Simulation summary

Ni<sub>2</sub>RhTa [#123] by TM → electronic density of states near the Fermi level (within about 0.2 eV) 0.344 states/eV per atom, ⟨v<sub>F</sub>⟩ 2.527 10⁵ m/s
Ba2SrAg [P4/mmm] by PET-MAD-S 1.6 (machine-learned potential) → elastic stiffness coefficient c<sub>44</sub> 9.21 GPa, Hill-averaged Poisson ratio 0.245, polycrystalline longitudinal sound velocity 2.491 km s⁻¹, transverse acoustic velocity v<sub>T</sub> in polycrystalline form 1.447 km s⁻¹, Debye temperature from elastic constants 132.9 K
Al<sub>2</sub>LaSi<sub>2</sub> [#164] by r2SCAN+rVV10 → average volume per atom 21.6 Å^3/atom
ZnAg<sub>2</sub>Sc<sub>3</sub> [#123] by MACE-MPA-0 (machine-learned potential) → heat of formation -0.32 eV per atom
delta′-NbN [#194], biaxially strained by +0.5% in the (11-20) plane by r2SCAN meta-GGA (remark: without LO-TO splitting) → highest Γ-point phonon frequency 656 cm⁻¹
Be<sub>4</sub>CsP<sub>3</sub> [#123] by TASK → calculated band gap 1.58 eV
BiCu<sub>3</sub>Mg<sub>2</sub> [#166] by DFT (PBEsol) (remark: without LO-TO splitting) → highest Γ-point phonon frequency 267 cm⁻¹
wurtzite BeTe [P63mc], -0.75% biaxial strain in the (11-20) plane by evGW0@r2SCAN → calculated E<sub>g</sub>^dir 3.992 eV [experiment: unstrained BeTe (F-43m): smallest direct gap 4.2 eV]
In<sub>2</sub>CuAuSe<sub>4</sub> [#82] by r2SCAN+D3(BJ) → average volume per atom 25.6 Å^3/atom
FrKBr2 [R-3m] by vdW-DF2 → hole eff. mass (directional harmonic avg.) 1.330 mₑ
ScBaSe<sub>2</sub>F [#123] by r2SCAN meta-GGA → hole eff. mass (directional harmonic avg.) 0.424 mₑ
Mg6Ir2Cu [P-3m1] by HSEsol → average volume per atom 16.2 Å^3/atom
AgY<sub>3</sub>Mg<sub>2</sub> [#123] by vdW-DF2 → electronic density of states near the Fermi level (within about 0.2 eV) 1.105 states/eV per atom
tetragonal HfSrO<sub>3</sub> [#140], biaxially strained by +4.5% in the (100) plane by DFT (PBEsol) (remark: doubtful: two programs disagree under PBEsol) → low-frequency dielectric constant 104.7 [experiment: unstrained HfSrO3 (orthorhombic perovskite, Pnma): static permittivity 26.2 (300 K, parallel-plate capacitance)]
YGeS [#129] by DFT (PBEsol) → average volume per atom 20.2 Å^3/atom
NbIr4 [I4/m] by PET-OMat-S (machine-learned potential) → minimum optical phonon frequency ω<sub>min</sub> at the Γ point (imaginary modes negative) 106.7 cm⁻¹
O [#63] by rVV10 → average volume per atom 11.7 Å^3/atom
BeMgSi<sub>2</sub>As<sub>4</sub> [#82] by HSE06 hybrid DFT → electron effective mass m* 0.36 mₑ
CsNdO2 [R-3m], at 2 GPa by r2SCAN meta-GGA → total magnetic moment per atom 0.75 μ_B/atom
RhRuP [#216] by DFT (PBEsol) → electronic density of states near the Fermi level (within about 0.2 eV) 0.968 states/eV per atom, ⟨v<sub>F</sub>⟩ 4.715 10⁵ m/s, G<sub>H</sub> 78.77 GPa, E<sub>VRH</sub> 214.8 GPa, elastic stiffness coefficient c<sub>11</sub> 498.0 GPa, elastic stiffness coefficient c<sub>12</sub> 145.0 GPa
SrY2P [R-3m] by optB88-vdW → average volume per atom 32.8 Å^3/atom
InAlO<sub>2</sub> [#107], +2% axial strain along [110] at fixed cross-section by r2SCAN meta-GGA (remark: without LO-TO splitting) → highest Γ-point phonon frequency 622 cm⁻¹
Zn<sub>3</sub>AuPd<sub>2</sub> [#123], biaxially strained by +0.5% in the (001) plane by r2SCAN meta-GGA → lattice constant a 2.965 Å, c lattice constant 9.929 Å, D<sub>calc</sub> 11.53 g/cc, average nearest-neighbor distance ⟨d<sub>NN</sub>⟩ 2.653 Å, shortest center-to-vertex distance in the Au coordination polyhedron 2.747 Å, longest Au bond length in the first coordination shell 2.965 Å
Pt<sub>3</sub>Co [#12], (001) plane strained biaxially by +3.6%, remaining dimensions unchanged by r2SCAN meta-GGA (remark: without LO-TO splitting) → highest Γ-point phonon frequency 166 cm⁻¹